DFT results

At the PET-MAD-S 1.6 (machine-learned potential) level, monoclinic Sr2SnS4 (P2_1/m) shows a volume per atom of 27.0 Å³ per atom. Experimentally, Sr2SnS4 (Ama2) has a volume of 26.61 Å³/atom (diffraction).